Simulation summary

* GaAl2In5Se8 (C2, monoclinic), at the lattice parameters of In5Al2GaTe8: PBE0 calculated lowest direct band-gap energy E_dir 1.815 eV
* cadmium sulphide (P63mc, hexagonal), at the lattice parameters of CdSe: LDA calculated lowest direct band-gap energy E_dir 0.641 eV [experiment: unstrained CdS (greenockite, P63mc): band gap = 2.4 eV]
* γ-gallium selenide (R3m, rhombohedral), (0001)-plane biaxial strain: -1.2%: HSE06@PBE calculated lowest direct band-gap energy E_dir 2.026 eV [experiment: unstrained GaSe (R3m): band gap = 2.0 eV]
* Zr2SrBaO6 (Amm2, orthorhombic): r2SCAN calculated lowest direct band-gap energy E_dir 4.078 eV
* cubic SrZrO3 (Pm-3m): HSE06@PBE calculated lowest direct band-gap energy E_dir 5.585 eV
* SrCaSi (Pnma), +2% biaxial strain in the (001) plane: HSE06@PBE calculated lowest direct band-gap energy E_dir 0.947 eV
* In2AlN3 (Cmc21), at 10 GPa: HSE06@PBE calculated lowest direct band-gap energy E_dir 1.724 eV
* magnesium silicon phosphide (Pna21, orthorhombic): PBEsol calculated lowest direct band-gap energy E_dir 1.802 eV [experiment: MgSiP2 (chalcopyrite, I-42d): band gap = 2.34 eV (UV-vis-NIR transmittance)]